DFT results

formula	symmetry	case	functional	result	expt.
TaSn3S2Se6	P3m1	-	r2SCAN+rVV10	lattice parameter a 3.712 angstrom; c 24.71 angstrom; crystal density 6.055 g cm⁻³; average nearest-neighbour interatomic distance 2.640 angstrom	-
Au2In3Sb2	Fmm2	at a pressure of 2 GPa	DFT (PBEsol)	lattice parameter a 4.451 angstrom; unit-cell edge length b 4.862 angstrom; c 28.71 angstrom; crystal density 10.50 g cm⁻³; average nearest-neighbour interatomic distance 2.915 angstrom; minimum first-shell coordination distance d_min of Au 2.849 angstrom	-
delta-AuSn	P63/mmc	+1% biaxial strain parallel to (0001)	DFT (r2SCAN)	lattice parameter a 4.404 angstrom; c 5.553 angstrom; crystal density 11.24 g cm⁻³; average nearest-neighbour interatomic distance 2.837 angstrom; minimum first-shell coordination distance d_min of Au 2.776 angstrom; maximum distance from Au to its first-shell neighbors 2.897 angstrom	unstrained AuSn (δ, NiAs type, P63/mmc): density 11.74 g/cm³; unstrained AuSn (δ, P63/mmc): a = 4.323, c = 5.517 Å
TaCoSi	Pnma	-	DFT (r2SCAN)	lattice parameter a 6.183 angstrom; unit-cell edge length b 3.631 angstrom; c 6.976 angstrom; crystal density 11.36 g cm⁻³; average nearest-neighbour interatomic distance 2.384 angstrom; shortest Co nearest-neighbor distance 2.272 angstrom	-
CsTlZn2Sb2	P-3m1	-	DFT (PBEsol)	lattice parameter a 4.523 angstrom; c 10.63 angstrom; crystal density 6.272 g cm⁻³; average nearest-neighbour interatomic distance 2.970 angstrom	-
La2Pt4GaAl3	P-4m2	-	DFT (PBEsol)	lattice parameter a 4.303 angstrom; c 10.31 angstrom; crystal density 10.52 g cm⁻³; average nearest-neighbour interatomic distance 2.656 angstrom	-
TiNb11	Cmmm	ε_[100] = -2%, uniaxial	DFT (r2SCAN)	lattice parameter a 4.574 angstrom; unit-cell edge length b 14.19 angstrom; c 6.621 angstrom; crystal density 8.268 g cm⁻³; average nearest-neighbour interatomic distance 2.821 angstrom; maximum distance from Nb to its first-shell neighbors 2.920 angstrom	-
Ag2PdO2	Immm	-2% biaxial strain in the (010) plane	DFT (r2SCAN)	lattice parameter a 2.954 angstrom; unit-cell edge length b 4.631 angstrom; c 9.737 angstrom; crystal density 8.831 g cm⁻³; average nearest-neighbour interatomic distance 2.148 angstrom; minimum first-shell coordination distance d_min of Ag 2.315 angstrom	Ag2PdO2 (Immm): a = 3.008 Å (X-ray powder diffraction, on the paper's own axes)
Co5Al4	I4/mmm	-1.5% biaxial strain parallel to (001)	DFT (PBEsol)	lattice parameter a 7.477 angstrom; c 3.735 angstrom; crystal density 6.403 g cm⁻³; average nearest-neighbour interatomic distance 2.360 angstrom; minimum first-shell coordination distance d_min of Al 2.276 angstrom; maximum distance from Al to its first-shell neighbors 2.517 angstrom	-
FeBiO4	I41/a	at a pressure of 1.5 GPa	DFT (r2SCAN)	lattice parameter a 5.085 angstrom; c 11.20 angstrom; crystal density 7.540 g cm⁻³; average nearest-neighbour interatomic distance 1.837 angstrom; minimum first-shell coordination distance d_min of Fe 1.753 angstrom; maximum distance from Fe to its first-shell neighbors 1.753 angstrom	-
Cu4As6N12O	I-43m	at a pressure of 12 GPa	DFT (r2SCAN)	lattice parameter a 8.176 angstrom; crystal density 5.395 g cm⁻³; average nearest-neighbour interatomic distance 1.800 angstrom; minimum first-shell coordination distance d_min of N 1.763 angstrom; maximum distance from N to its first-shell neighbors 1.964 angstrom; volumetric change -7.441 %	-
post-aragonite strontium carbonate	-	-	hybrid DFT (HSE06)	lattice parameter a 5.128 angstrom; unit-cell edge length b 5.202 angstrom; c 4.456 angstrom; crystal density 4.125 g cm⁻³; average nearest-neighbour interatomic distance 1.550 angstrom	SrCO3 (strontianite, Pnma): density 3.75 g/cm³ (printed as specific gravity)
In2AlPAs2	P3m1	-	hybrid DFT (HSE06)	lattice parameter a 4.162 angstrom; c 20.46 angstrom; crystal density 4.733 g cm⁻³; average nearest-neighbour interatomic distance 2.516 angstrom; minimum first-shell coordination distance d_min of Al 2.447 angstrom; maximum distance from Al to its first-shell neighbors 2.516 angstrom	-
Ni3PdPt4Pb4	I4mm	+3% biaxial strain parallel to (100)	DFT (r2SCAN)	lattice parameter a 5.609 angstrom; c 13.74 angstrom; crystal density 14.58 g cm⁻³; average nearest-neighbour interatomic distance 2.695 angstrom; minimum first-shell coordination distance d_min of Pb 2.769 angstrom; maximum distance from Pb to its first-shell neighbors 3.168 angstrom	-
Cu3AgGa2Al2Te8	C2	-0.8% biaxial strain parallel to (001)	hybrid DFT (HSE06)	lattice parameter a 8.510 angstrom; unit-cell edge length b 12.33 angstrom; c 8.631 angstrom; crystal density 5.549 g cm⁻³; average nearest-neighbour interatomic distance 2.608 angstrom; minimum first-shell coordination distance d_min of Te 2.569 angstrom	-
HfZr2PdNi3As4	Pm	-	DFT (r2SCAN)	lattice parameter a 6.510 angstrom; unit-cell edge length b 3.839 angstrom; c 7.261 angstrom; crystal density 8.633 g cm⁻³; average nearest-neighbour interatomic distance 2.473 angstrom; lattice parameter β (conventional cell) 91.34 °	-
AgSnGaF6	P3	-1.5% biaxial strain parallel to (0001)	r2SCAN+rVV10	lattice parameter a 5.478 angstrom; c 4.415 angstrom; crystal density 5.939 g cm⁻³; average nearest-neighbour interatomic distance 2.021 angstrom; minimum first-shell coordination distance d_min of Sn 2.412 angstrom; maximum distance from Sn to its first-shell neighbors 2.452 angstrom	-
Zr6Ge2N	P-31m	-	DFT (r2SCAN)	lattice parameter a 6.255 angstrom; c 5.443 angstrom; crystal density 6.362 g cm⁻³; average nearest-neighbour interatomic distance 2.414 angstrom; minimum first-shell coordination distance d_min of N 2.351 angstrom; maximum distance from N to its first-shell neighbors 2.351 angstrom	-
Cr2GaC MAX phase	P63/mmc	+2% uniaxial strain along [0001]	DFT (r2SCAN)	lattice parameter a 2.838 angstrom; c 12.65 angstrom; crystal density 6.989 g cm⁻³; average nearest-neighbour interatomic distance 2.134 angstrom; minimum first-shell coordination distance d_min of Cr 1.961 angstrom; maximum distance from Cr to its first-shell neighbors 1.961 angstrom	unstrained Cr2GaC (P63/mmc): a = 2.885, c = 12.606 Å (295 K, powder XRD), density 6.81 g/cm³ (theoretical density from lattice parameters)
WS2	P-6m2	at 2 GPa	HSE06+D3	lattice parameter a 3.127 angstrom; c 18.71 angstrom; crystal density 7.793 g cm⁻³; average nearest-neighbour interatomic distance 2.385 angstrom; minimum first-shell coordination distance d_min of W 2.385 angstrom; maximum distance from W to its first-shell neighbors 2.385 angstrom	WS2 (C7, P63/mmc) at ambient pressure: density 7.5 g/cm³
beryllium silicon nitride	Pca21	-	DFT (r2SCAN)	lattice parameter a 4.983 angstrom; unit-cell edge length b 5.884 angstrom; c 4.678 angstrom; crystal density 3.153 g cm⁻³; average nearest-neighbour interatomic distance 1.704 angstrom; shortest Be nearest-neighbor distance 1.708 angstrom	BeSiN2 (wurtzite, P63mc): density 3.24 g/cm³ (calculated from lattice parameters, X-ray)
Ni6Au2Sn4BiSb	P1	-	DFT (r2SCAN)	lattice parameter a 6.359 angstrom; unit-cell edge length b 6.665 angstrom; c 6.674 angstrom; crystal density 10.43 g cm⁻³; average nearest-neighbour interatomic distance 2.579 angstrom	-
9R-zinc sulphide	R3m	-	DFT (r2SCAN)	lattice parameter a 3.808 angstrom; c 28.07 angstrom; crystal density 4.132 g cm⁻³; average nearest-neighbour interatomic distance 2.333 angstrom	a = 3.82, c = 28.08 Å (9R, hexagonal axes), density 4.13 g/cm³ (matraite (3R), calculated from cell for pure ZnS, X-ray)
H-type La2Si2O7	P-1	-1.6% uniaxial strain along [010]	DFT (r2SCAN)	lattice parameter a 6.835 angstrom; unit-cell edge length b 6.765 angstrom; c 12.55 angstrom; crystal density 5.149 g cm⁻³; average nearest-neighbour interatomic distance 1.763 angstrom; minimum first-shell coordination distance d_min of O 1.598 angstrom	La2Si2O7 (P-1): a = 6.811, b = 6.866, c = 12.502 Å (single crystal, single-crystal diffraction, on the paper's own axes); unstrained La2Si2O7 (monoclinic, P21/c): density 4.85 g/cm³
FeZn	P4/mmm	-	DFT (PBEsol)	lattice parameter a 2.531 angstrom; c 3.778 angstrom; crystal density 8.321 g cm⁻³; average nearest-neighbour interatomic distance 2.531 angstrom	-
Pt3Se4Te2	Cm	-	r2SCAN+D3(BJ)	lattice parameter a 12.25 angstrom; unit-cell edge length b 3.851 angstrom; c 8.399 angstrom; crystal density 9.727 g cm⁻³; average nearest-neighbour interatomic distance 2.561 angstrom; lattice parameter β (conventional cell) 94.68 °	-
pyrochlore scandium disilicate	-	-	DFT (r2SCAN)	lattice parameter a 9.301 angstrom; crystal density 4.261 g cm⁻³; average nearest-neighbour interatomic distance 1.845 angstrom; minimum first-shell coordination distance d_min of O 1.781 angstrom; maximum distance from O to its first-shell neighbors 2.014 angstrom	a = 9.287 Å (powder, X-ray diffraction), density 4.28 g/cm³ (pyrochlore)
RbOsBr6	R-3m	at a pressure of 1 GPa	hybrid DFT (HSE06)	lattice parameter a 7.087 angstrom; c 19.23 angstrom; crystal density 4.498 g cm⁻³; average nearest-neighbour interatomic distance 2.640 angstrom; average Rb-site bond length (12 nearest neighbors) 3.970 angstrom	-
CdHgZn4O6	P3m1	-	DFT (PBEsol)	lattice parameter a 3.311 angstrom; c 16.83 angstrom; crystal density 6.966 g cm⁻³; average nearest-neighbour interatomic distance 2.011 angstrom	-
KGa6	Pm-3m	-	DFT (r2SCAN)	lattice parameter a 5.982 angstrom; crystal density 3.549 g cm⁻³; average nearest-neighbour interatomic distance 2.635 angstrom	-
BaAs3	C2/m	-1% uniaxial strain along [001]	DFT (r2SCAN)	lattice parameter a 10.24 angstrom; unit-cell edge length b 7.854 angstrom; c 6.037 angstrom; crystal density 5.388 g cm⁻³; average nearest-neighbour interatomic distance 2.660 angstrom; minimum first-shell coordination distance d_min of Ba 3.275 angstrom	BaAs3 (C2/m): a = 10.162 Å (quoted crystal data, on the paper's own axes)
Co5Pd3	R3m	-	DFT (r2SCAN)	lattice parameter a 2.628 angstrom; c 50.55 angstrom; crystal density 10.12 g cm⁻³; average nearest-neighbour interatomic distance 2.536 angstrom; minimum first-shell coordination distance d_min of Co 2.448 angstrom; maximum distance from Co to its first-shell neighbors 2.653 angstrom	-